Simulation summary

Q: What does HSEsol give for S-site Sb (SbS) (next to 2 Sn and 1 Zr) in ZrSn₃S₈ [No. 166] (3.12% Sb) (remark: doubtful: the k-mesh, or the interpolation on it, may be too coarse)?
A: The calculated max. energy gap near EF is 0.399 eV, the calculated gap between the highest occupied and lowest unoccupied levels is 0.249 eV, the cell spin magnetic moment is 1 μB and the maximum atom-resolved spin moment is 0.382 μB.

Task: estimate the AM05+U result for Al₂ZrO₅ [No. 63].
Answer: electron effective mass m* 1.49 m_e

Task: estimate the PBEsol result for an In₄AlP₃Sb₂(010) slab [No. 160] (8.6 Å film).
Answer: E_vac − E_VBM 5.00 eV

Q: What does LDA give for a KZnBi(100) slab [No. 129] (9.4 Å film) (remark: doubtful: it includes the strain energy of another functional's geometry)?
A: The surface energy γ is 0.38 J/m^2.

Task: estimate the PBE result for a (112̄0) surface slab of HfZr (about 10 Å thick, with Ga for the outermost Hf).
Answer: average nearest-neighbor distance 2.977 angstrom, thickness between the outermost atoms 7.625 angstrom and distance from a substituted site to the nearest host atom in the film 2.921 angstrom

Task: estimate the AM05 result for a GaAlB₂N₄(112̄0) slab [No. 156] (4.3 Å film).
Answer: calculated band-gap energy 1.56 eV

Q: What does AM05 give for SiGe₇ [No. 146]?
A: The density of states within about 0.4 eV of the Fermi energy is 0.120 states/eV per atom.

Task: estimate the PBEsol result for vanadium-site Sn (Sn_V) in Hf₂TiVN₄ [No. 10] (1 in 4) (remark: doubtful: it includes the strain energy of another functional's geometry).
Answer: substitution energy E_sub 5.62 eV

Q: What does PBE give for In₅N₄As [No. 44]?
A: The heat of formation is 0.15 eV/atom.

Q: What does r2SCAN give for a neutral Se self-interstitial (Seᵢ) in MgZn₅Se₃Te₃ [No. 156] (36-atom cell, from the pure elements) (remark: doubtful: it includes the strain energy of another functional's geometry)?
A: The E_form is 1.17 eV.

Task: estimate the LDA result for a neutral Ge monovacancy (VGe) (site 2 of 2) in Ge₃SiO₈ [No. 10] (48-atom cell, from the pure elements) (remark: doubtful: it includes the strain energy of another functional's geometry).
Answer: E_form 12.25 eV

When ScN (Fm-3m) is measured, a = 4.51 Å (rock-salt).
Q: What does LDA give for ScN [Fm-3m]?
A: The lattice parameter a is 4.436 angstrom.

Task: estimate the RPBE result for BaCdSbF [No. 129].
Answer: calculated band-gap energy 0.37 eV

Q: What does PBEsol give for the (100) surface of Li2AgCd [F-43m] (9.2 Å film)?
A: The work function Φ is 3.83 eV.

Q: What does LDA give for a sheet of SnGeBi4Se8 [Cm] (1 layer) (remark: doubtful: it includes the strain energy of another functional's geometry)?
A: The heat of formation is -0.31 eV/atom.

When PtGe2 (Pnnm) is measured, a = 5.779, b = 6.197, c = 2.914 Å (diffraction, on the paper's own axes).
Task: estimate the PBEsol result for PtGe₂ [No. 58].
Answer: lattice parameter a 5.774 angstrom, lattice parameter b 6.219 angstrom, lattice parameter c 2.913 angstrom, ρ 10.81 g/cc, average nearest-neighbor distance 2.499 angstrom and minimum distance between any two atoms 2.499 angstrom

Task: estimate the PBE result for rock salt SnAs.
Answer: density of states within about 0.4 eV of the Fermi energy 0.382 states/eV per atom, VRH shear modulus G 33.79 GPa, Hill-averaged Young's modulus 86.14 GPa, elastic stiffness c11 139.4 GPa, elastic stiffness c12 25.79 GPa and elastic stiffness c44 23.53 GPa

Task: estimate the PBE result for Ag₂MgC₂O₆ [No. 2] (remark: doubtful).
Answer: mh* (harmonic average over directions) 8.176 m_e

Q: What does PBEsol give for a 2D sheet of Hf₂Pt₂Se₃S₅?
A: The E_vac − E_VBM is 5.68 eV.

Task: estimate the LDA result for a Nb₂N₃(101̄0) slab [No. 164] (10.4 Å film).
Answer: density of states within about 0.2 eV of the Fermi energy 0.296 states/eV per atom

Q: What does LDA give for VSnS₄ [No. 10]?
A: The average volume per atom is 18.7 Å³ per atom.

Measurements on LuAlO3 (perovskite, Pnma) find a density of 8.34 g/cm³ (single crystal).
Q: What does PBE give for LuAlO₃ [No. 167]?
A: The ρ is 8.264 g/cc, the average nearest-neighbor distance is 1.955 angstrom, the lattice parameter a is 5.254 angstrom and the lattice parameter c is 12.61 angstrom.

Q: What does TPSS give for a Ga₂AlSb₃(100) slab [No. 44] (8.7 Å film)?
A: The E_vac − E_VBM is 4.66 eV.

Q: What does AM05 give for In₂B₂AsP₃ [No. 6] (remark: doubtful: it includes the strain energy of another functional's geometry)?
A: The heat of formation is 0.15 eV/atom.

Task: estimate the PBEsol result for a Ni₂CuAl(110) slab [No. 25] (6.2 Å film).
Answer: work function Φ 4.90 eV

Task: estimate the PBE0 result for a neutral Mg monovacancy (VMg) in MgNiO₂ [No. 166] (28-atom cell).
Answer: calculated max. energy gap near EF 3.405 eV, calculated gap between the highest occupied and lowest unoccupied levels 0.887 eV, cell spin magnetic moment 12 μB and maximum atom-resolved spin moment 1.702 μB

Q: What does HSE06@PBE give for an AlGa₂As₃(112̄0) slab [No. 156] (8.0 Å film)?
A: The calculated band-gap energy is 1.72 eV.

Q: What does r2SCAN give for a BeZn₂S₃(112̄0) slab [No. 156] (3.7 Å film)?
A: The average nearest-neighbor distance is 2.128 angstrom, the separation of the film's two opposite outermost atomic planes is 2.315 angstrom and the minimum distance between any two atoms is 2.004 angstrom.

Q: What does PBEsol give for a Ge₅Si(112̄0) slab [No. 156] (8.1 Å film, hydrogen-capped)?
A: The E_vac − E_VBM is 4.49 eV.

Task: estimate the PBEsol+D3 result for an InGa₂Sb₃(100) slab [No. 119] (8.7 Å film) (remark: doubtful: it includes the strain energy of another functional's geometry).
Answer: surface energy γ 0.67 J/m^2

Q: What does PBEsol give for AlGa₃N₄ [No. 156]?
A: The average volume per atom is 11.1 Å³ per atom.

Q: What does HSE06 give for a 2D sheet of WSSe?
A: The electron affinity (EA) is 3.47 eV.